AsCaCu (No. 194) was studied in PBEsol, where its density equals 5.096 g cm⁻³, its mean nearest-neighbour (NN) spacing equals 2.623 Å, its cell parameter a equals 4.137 Å, its lattice parameter c equals 7.851 Å and its mean distance between the calcium site and the 12 closest atoms equals 3.091 Å. In the lab, it shows a = 4.188 Å (powder XRD). C₄CrHfSi₂ (No. 156) was studied in r2SCAN, where its density equals 5.848 g cm⁻³, its mean nearest-neighbour (NN) spacing equals 1.928 Å, its cell parameter a equals 3.217 Å, its lattice parameter c equals 10.61 Å and its mean distance between the chromium site and the 4 closest atoms equals 1.952 Å. Al₅As₆In (No. 162) was studied in r2SCAN, where its density equals 5.092 g cm⁻³, its mean nearest-neighbour (NN) spacing equals 2.639 Å, its cell parameter a equals 6.588 Å, its lattice parameter c equals 6.067 Å, its average bond length from Al to its 6 closest atoms equals 2.652 Å and its average bond length from In to its 6 closest atoms equals 2.761 Å. Within r2SCAN, B₂Ni₂Ti (No. 139) is found to have a density of 6.623 g cm⁻³, a mean nearest-neighbour (NN) spacing of 2.022 Å, a cell parameter a of 3.311 Å, a lattice parameter c of 8.549 Å and a mean distance between the titanium site and the 16 closest atoms of 2.598 Å. Au₂S₂SeSn (No. 36) was studied in r2SCAN, where its density equals 6.629 g cm⁻³, its mean nearest-neighbour (NN) spacing equals 2.363 Å, its lattice constant b equals 8.099 Å, its lattice parameter c equals 6.684 Å and its mean distance between the gold site and the 4 closest atoms equals 2.824 Å. Within r2SCAN, C₃NbTaV (No. 164) is found to have a density of 9.541 g cm⁻³, a mean nearest-neighbour (NN) spacing of 2.169 Å, a cell parameter a of 3.103 Å, a lattice parameter c of 15.06 Å and a mean distance between the vanadium site and the 6 closest atoms of 2.136 Å. Sn₂Y₃Zr (No. 115) was studied in r2SCAN, where its density equals 5.960 g cm⁻³, its mean nearest-neighbour (NN) spacing equals 3.181 Å, its cell parameter a equals 4.464 Å, its lattice parameter c equals 8.323 Å and its avg. 1NN shell distance (Y site) equals 3.363 Å. AgGeP2 (I-42d) was studied in r2SCAN, where its density equals 4.768 g cm⁻³, its mean nearest-neighbour (NN) spacing equals 2.369 Å, its cell parameter a equals 5.673 Å, its lattice parameter c equals 10.49 Å and its mean distance between the silver site and the 4 closest atoms equals 2.457 Å. Within r2SCAN, V2Si (I4/mcm) is found to have a density of 5.492 g cm⁻³, a mean nearest-neighbour (NN) spacing of 2.450 Å, a cell parameter a of 5.712 Å, a lattice parameter c of 4.817 Å and a mean distance between the vanadium site and the 15 closest atoms of 2.819 Å. In the lab, V2Si (phase not stated) shows a density of 5.48 g/cm³ (288 to 298 K). Be5Ti (P6/mmm) was studied in r2SCAN, where its density equals 2.735 g cm⁻³, its mean nearest-neighbour (NN) spacing equals 2.188 Å, its cell parameter a equals 4.372 Å, its lattice parameter c equals 3.409 Å and its mean distance between the titanium site and the 18 closest atoms equals 2.689 Å. Within r2SCAN, cubic diamond (carbon) (-3% biaxial strain in the (110) plane) is found to have a density of 3.741 g cm⁻³, a mean nearest-neighbour (NN) spacing of 1.498 Å, a shortest C nearest-neighbour distance of 1.498 Å, a maximum distance from C to its first-shell neighbors of 1.529 Å and a perpendicular strain ε⊥ along the (110) normal of 0.457 %. When unstrained C (cubic, Fd-3m) is measured, the density is 3.51 g/cm³. A15 V3Ge (Pm-3n) (-1.2% uniaxial strain along [110]) was studied in r2SCAN, where its density equals 7.067 g cm⁻³, its mean nearest-neighbour (NN) spacing equals 2.426 Å, its shortest Ge nearest-neighbour distance equals 2.641 Å, its maximum distance from Ge to its first-shell neighbors equals 2.651 Å and its mean transverse strain ε_trans equals 0.458 %.